According to r2SCAN, SrZn2Sb2 [P-3m1] has a mean atomic volume of 27.2 Å^3/atom. Experiment gives it a volume of 27.06 Å³/atom (diffraction).
At the r2SCAN level, YPtSi [#62] shows a mean atomic volume of 18.6 Å^3/atom.